Calculated properties

[DFT (PBE)] Na2SeO4 (Fddd), (010) surface, 5.2 Å film: theoretical bandgap energy = 3.58 eV
[r²SCAN+D3(BJ)] Janus SSeSn (P3m1): theoretical bandgap energy = 1.04 eV; vs experimental value: SSeSn (alloy, P-3m1): band gap 1.59 eV (nanostructure, diffuse reflectance)
[r²SCAN+rVV10] Ge3Sn(11-20) surface (R3m), 8.3 Å slab, dangling bonds saturated with H: theoretical bandgap energy = 1.03 eV
[HSE06@PBE] Ge4S3Se5 (C2): theoretical bandgap energy = 2.72 eV